Within DFT-r2SCAN, a CoNiCuSn(010) slab [P2<sub>1</sub>/m, #11] (4.3 Å film) is found to have an electronic density of states near the Fermi level (within about 0.2 eV) of 0.694 states/eV per atom, a DOS spin polarization near E<sub>F</sub> of -11.68 % and a largest on-site spin moment of 1.930 Bohr magnetons.
A neutral Se vacancy (next to 3 W) in NbWSe2S2 [P3m1] (24-atom cell) was studied in GFN1-xTB (tight binding), where its electronic density of states near the Fermi level (within about 0.4 eV) equals 0.559 states/eV per atom.
Within SevenNet-0 (machine-learned potential), NiPd3AgCuIn2 [Pm] is found to have a volume per atom of 16 Å³ per atom.
A (0001)-oriented surface of quartz (silica) [P3<sub>2</sub>21, #154] (9.1 Å film) was studied in DFT-HSE06, where its calculated minimum direct band gap equals 5.431 eV. In experiments on bulk SiO2 (P42/mnm), the optical gap is 8.75 eV (single crystal, 290 K, optical absorption threshold).
NaHS [P21/m] was studied in DFT (LDA), where its volume per atom equals 15 Å³ per atom.
Within DFT-PBEsol, a PtSn<sub>4</sub>(110) slab [Ccce, #68] (8.4 Å film) is found to have an E<sub>vac</sub> − E<sub>F</sub> of 4.2 eV. When PtSn4 (orthorhombic PtSn4, Ccce) is measured, the work function is 4.7 eV (film, (010) face, photoemission secondary electron cut-off).
Within DFT-r2SCAN, Zn substituting for Al in InAlPAs [R3m] (1 in 7) is found to have a cell parameter a of 4.085 Å, a c-axis lattice parameter of 20.09 Å, a ⟨d⟩ from the doped site to its 4 NNs of 2.450 Å and a per-atom volume change ΔV/V<sub>0</sub> of -0.151 %.
Within PBE+D3(BJ), In<sub>2</sub>SeS [P-3m1, #164] is found to have a cell parameter a of 3.953 Å, a c-axis lattice parameter of 16.42 Å, a ρ of 5.094 g/cc, a mean NN distance of 2.595 Å and a mean interlayer distance of 8.208 Å.